First-principles data

CdZn₁₂ (I4/mmm) | DFT-r2SCAN | formation energy 0.07 eV/atom
marcasite-type RuTe₂ | r²SCAN+rVV10 | formation energy -0.41 eV/atom; vs expt.: RuTe2 (Pa-3): formation enthalpy = -121.1 kJ/mol (powder, 298.15 K, Knudsen effusion mass spectrometry at 860-1030 K)
Li₃NbO₄ (P2₁/m) | r²SCAN+rVV10 | formation energy -2.62 eV/atom
rock-salt TiN (Fm-3m) | DFT-PBEsol | formation energy -1.92 eV/atom; vs expt.: formation enthalpy = -338 kJ/mol (fcc)
Li6Ba2Au (P4mm) | r²SCAN+rVV10 | formation energy -0.14 eV/atom
Eu2CuCoO6 (C2/m) | r²SCAN+U | formation energy -2.08 eV/atom
Pb₂ZrTiO₆ (R3) | DFT-r2SCAN | formation energy -2.61 eV/atom
BaSiS3 (Pnma) | r²SCAN+rVV10 | formation energy -1.53 eV/atom
high-temperature clinoenstatite (MgSiO3) (C2/c) | DFT-r2SCAN | formation energy -3.06 eV/atom; vs expt.: MgSiO3 (enstatite, Pbca): formation enthalpy = -1548.9 kJ/mol (298 K)
Li₂MgCl₄ (Pmn2₁) | DFT-PBEsol | formation energy -1.85 eV/atom
monoclinic InTaO₄ | DFT-r2SCAN | formation energy -2.63 eV/atom
Dy₃CuGeSe₇ (P6₃) | DFT-r2SCAN | formation energy -1.48 eV/atom
CsPdTe₂ (Cmce) | r²SCAN+rVV10 | formation energy -0.73 eV/atom
CuI₅Br₄ (I-4) | r²SCAN+rVV10 | formation energy -0.02 eV/atom
GaPO₄ (I-4) | DFT-HSE06 | formation energy -2.25 eV/atom; vs expt.: GaPO4 (trigonal, P3121): formation enthalpy = -1413 kJ/mol
Y₂HgGe₂ (P4/mbm) | DFT-r2SCAN | formation energy -0.77 eV/atom
MgZn(OH)₄ (P-3m1) | r²SCAN+rVV10 | formation energy -1.60 eV/atom
antifluorite Mg₂Sn (Fm-3m) | DFT-HSE06 | formation energy -0.24 eV/atom; vs expt.: formation enthalpy = -18.3 kcal/mol (298 K)
CuGa₂Si₂As₅ (C2) | DFT-HSE06 | formation energy -0.25 eV/atom
RbReSiN₄ (P6₃) | DFT-r2SCAN | formation energy -0.62 eV/atom
Ge₂AsP₃ (Pnma) | DFT-r2SCAN | formation energy -0.03 eV/atom
NaSbTeO₆ (Imma) | DFT-r2SCAN | formation energy -1.43 eV/atom
SrLa₂Cd₂H₂ (I4/mmm) | DFT (LDA) | formation energy -0.49 eV/atom
RbMoAsO₆ (Ima2) | DFT-r2SCAN | formation energy -1.86 eV/atom
PaWBeB (P2₁2₁2₁) | DFT-r2SCAN | formation energy -0.16 eV/atom
Bi₂SnSe₄ (R3m) | DFT-r2SCAN | formation energy -0.41 eV/atom
V₂Ni₃P₃ (Amm2) | DFT-r2SCAN | formation energy -0.76 eV/atom
Tl₂PoBr₆ (Fm-3m) | r²SCAN+rVV10 | formation energy -0.74 eV/atom
BaI2 (R3m) | r²SCAN+rVV10 | formation energy -1.91 eV/atom; vs expt.: BaI2 (PbCl2 type, Pnma): formation enthalpy = -144 kcal/mol (298 K)
BaMgGa (P-62m) | DFT-r2SCAN | formation energy -0.30 eV/atom
AgAuBe₂ (P2₁) | DFT-r2SCAN | formation energy 0.02 eV/atom
Hg₂I₂ClF (Cm) | HSE06+D3 | formation energy -0.69 eV/atom